Computed values

1. Ni2 Sc2 Sn1 (space group #127): r²SCAN+rVV10 volume 16.6 Å³ per atom [experimental value: volume = 17.00 Å³/atom (diffraction)]